Simulation summary

| Crystal | Space group | Theory | Characteristic Debye temperature Θ [K] | experimental value |
|---|---|---|---|---|
| AlNb$_{2}$C MAX phase | - | B3LYP | 573 | Debye temperature 540 K (polycrystal, calorimetric, low-temperature heat capacity) |
| body-centered cubic barium | - | HSEsol | 106 | Debye temperature 110 K (compiled low-temperature limit) |
| Hg$_{2}$Pt | P4/mmm, no. 123 | HSEsol | 184 | Debye temperature 167 K (tetragonal, from recoil-free fraction, two-phase HgPt + Hg2Pt sample, 199Hg Mössbauer spectroscopy) |
| Al$_{20}$Ti$_{2}$La | Fd$\bar{3}$m, no. 227 | PBE0 | 628 | - |
| antifluorite Mg2Ge | Fm-3m | HSE06 hybrid DFT | 461 | Debye temperature 492 K (single crystal, from elastic constants) |
| wurtzite BeO | P63mc | HSE06+D3 | 1295 | Debye temperature 1173 K |
| 1T-hafnium ditelluride | - | HSE06+D3 | 202 | - |
| K3Mo10O30 | C2/m | HSEsol | 382 | K0.30MoO3 (alloy, C2/m): Debye temperature 320 K (calorimetric, low-temperature specific heat) |
| face-centered cubic iridium | - | HSEsol | 476 | Debye temperature 425 K (fcc, 0 K) |
| Gd3Ga5O12 | Ia-3d | PBE0 | 513 | Debye temperature 520 K |
| lutetium (Lu) | P6$_{3}$/mmc, no. 194 | r2SCAN meta-GGA | 203 | Debye temperature 165 K |
| rock-salt yttrium monosulfide | - | r²SCANh | 378 | Debye temperature 370 K (from elastic constants, calculated from measured sound velocities, sound velocity) |